Computed values

Crystal & Space group & System & lab value & Theory & Calculated min. direct gap [eV] \\
\hline
CsCuS$_{3}$Zr & No. 63 & - & band gap 1.42 eV (diffuse reflectance) & HSE & 1.57 \\
InRbS$_{2}$ & No. 15 & geometry: r2SCAN-rVV10 & - & PBEsol-1/2 & 3.44 \\